Simulation summary

Formula, Symmetry, Case, observed, Functional, Remark, Result
Na2ScGaS4, I-4, -, -, r2SCAN+D3(BJ), -, V/N 24 Å³/atom
face-centered cubic Ru, -, -, -, WC, -, DOS within ~0.4 eV of EF 1.069 states/eV per atom
LiTiPdTl, F-43m, -, -, DFT-LDA, -, hole conductivity effective mass (directional harmonic mean) 0.972 m0
SrAu2Ga, C2/m, in the SrCu2Ga lattice, -, WC, -, DOS within ~0.2 eV of EF 0.498 states/eV per atom; mean Fermi velocity ⟨vF⟩ 7.136 10⁵ m/s
rhombohedral Bi, R-3m, (11-20) in-plane biaxial strain of -0.8%, "unstrained Bi (R-3m): volume = 35.07 Å³/atom (78 K, diffraction)", HSE12, -, V/N 36 Å³/atom
Mg3FeO4, Pm-3m, -, -, DFT-LDA, not the ground state, theoretical E_gap 0.0 eV
FePt3B2, Fmm2, in the FeNi3B2 lattice, -, optB88-vdW, -, total magnetic moment per atom 0.1 Bohr magnetons per atom
B2NP, P3m1, (10-10) in-plane biaxial strain of +1%, -, HSE06 hybrid DFT, -, lowest zone-center optical phonon frequency (negative if imaginary) 292.7 cm⁻¹